{"formula": "Ta5TiIn2", "sg": "I4/mmm", "xc": "PET-OMAD-S (machine-learned potential)", "mean atomic volume [Å³/atom]": 18}
{"formula": "stishovite (SiO2)", "xc": "PBEsol", "mean atomic volume [Å³/atom]": 8, "measured": "volume = 7.79 Å³/atom (diffraction)"}
{"formula": "RhPt4", "sg": "R-3m, no. 166", "xc": "r²SCAN", "mean atomic volume [Å³/atom]": 15}
{"formula": "Ca2ScSbO6", "sg": "Fm-3m, no. 225", "xc": "r²SCAN", "mean atomic volume [Å³/atom]": 13}
{"formula": "CuAu5", "sg": "P2/m, no. 10", "xc": "EAM (force field)", "mean atomic volume [Å³/atom]": 16}
{"formula": "Ba3Sr3ZrO8", "sg": "C2/m, no. 12", "xc": "r²SCAN", "mean atomic volume [Å³/atom]": 19}
{"formula": "SrAg2Al2", "sg": "I4/mmm, no. 139", "xc": "r²SCAN", "mean atomic volume [Å³/atom]": 22}
{"formula": "Ir3SeSTe4", "sg": "Cm, no. 8", "xc": "SevenNet-l3i5 (machine-learned potential)", "mean atomic volume [Å³/atom]": 23}
{"formula": "LaBiIn2O6", "sg": "Pmn21, no. 31", "xc": "LDA", "mean atomic volume [Å³/atom]": 14}
{"formula": "LiAg2ScBi2", "sg": "C2/m, no. 12", "xc": "PET-MAD-S 1.6 (machine-learned potential)", "mean atomic volume [Å³/atom]": 22}
{"formula": "Rb2CdF2Cl2", "sg": "I4/mmm, no. 139", "xc": "r²SCAN+D3(BJ)-ATM", "mean atomic volume [Å³/atom]": 23}
{"formula": "Ti3Ta3Ge4", "sg": "Amm2, no. 38", "xc": "PET-OMat-S (machine-learned potential)", "mean atomic volume [Å³/atom]": 16}
{"formula": "Ba4SbBr5", "sg": "C2/m", "xc": "HSE06", "mean atomic volume [Å³/atom]": 41}
{"formula": "Mn4Fe7RhSi4", "sg": "P-43m, no. 215", "xc": "PET-OMat-S (machine-learned potential)", "mean atomic volume [Å³/atom]": 11}
{"formula": "Zr5Se5O3", "sg": "Cm, no. 8", "xc": "PBEsol", "mean atomic volume [Å³/atom]": 20}
{"formula": "Ru2Si", "sg": "Pnma, no. 62", "xc": "r²SCAN", "mean atomic volume [Å³/atom]": 13}
{"formula": "Pd12SnBiAs2", "sg": "P2/m, no. 10", "xc": "PBEsol", "mean atomic volume [Å³/atom]": 16}
{"formula": "Hf2Sn3Se10", "sg": "C2/m, no. 12", "xc": "rVV10", "mean atomic volume [Å³/atom]": 27}
{"formula": "MgWSe4", "sg": "P2/c, no. 13", "xc": "PBEsol", "mean atomic volume [Å³/atom]": 23}
{"formula": "Rb2LiRhBr6", "sg": "P-3m1, no. 164", "xc": "HSE06", "mean atomic volume [Å³/atom]": 31}
{"formula": "CaAg2In", "sg": "P63/mmc, no. 194", "xc": "r²SCAN", "mean atomic volume [Å³/atom]": 23}
{"formula": "TaWAl6", "sg": "Cmmm, no. 65", "xc": "r²SCAN", "mean atomic volume [Å³/atom]": 15}
{"formula": "La2Ru2Al", "sg": "C2/c, no. 15", "xc": "TM", "mean atomic volume [Å³/atom]": 22}
{"formula": "Hg4Si3GeS4", "sg": "Cm, no. 8", "xc": "PET-OMAD-S (machine-learned potential)", "mean atomic volume [Å³/atom]": 21}
{"formula": "Pb2SnMgS4", "sg": "P-1, no. 2", "xc": "r²SCAN", "mean atomic volume [Å³/atom]": 24}
{"formula": "La3PdSn3Ge2", "sg": "P-62m", "xc": "PBEsol", "mean atomic volume [Å³/atom]": 25}
{"formula": "RbKPtTe2", "sg": "Imm2, no. 44", "xc": "HISS", "mean atomic volume [Å³/atom]": 34}
{"formula": "TiNi3Al4", "sg": "I4/mmm, no. 139", "xc": "SevenNet-0 (machine-learned potential)", "mean atomic volume [Å³/atom]": 13}
{"formula": "CoC4N2H4Cl2", "sg": "Cmmm, no. 65", "xc": "rVV10", "remark": "doubtful", "mean atomic volume [Å³/atom]": 11, "measured": "volume = 11.60 Å³/atom (180 K, diffraction)"}
{"formula": "Rb4CdP2", "sg": "R-3m, no. 166", "xc": "r²SCAN", "mean atomic volume [Å³/atom]": 41}
{"formula": "BaPd2Cd", "sg": "Pmmn, no. 59", "xc": "r²SCAN", "mean atomic volume [Å³/atom]": 26}
{"formula": "Cs2NiCl5", "sg": "I4mm, no. 107", "xc": "optPBE-vdW", "mean atomic volume [Å³/atom]": 33}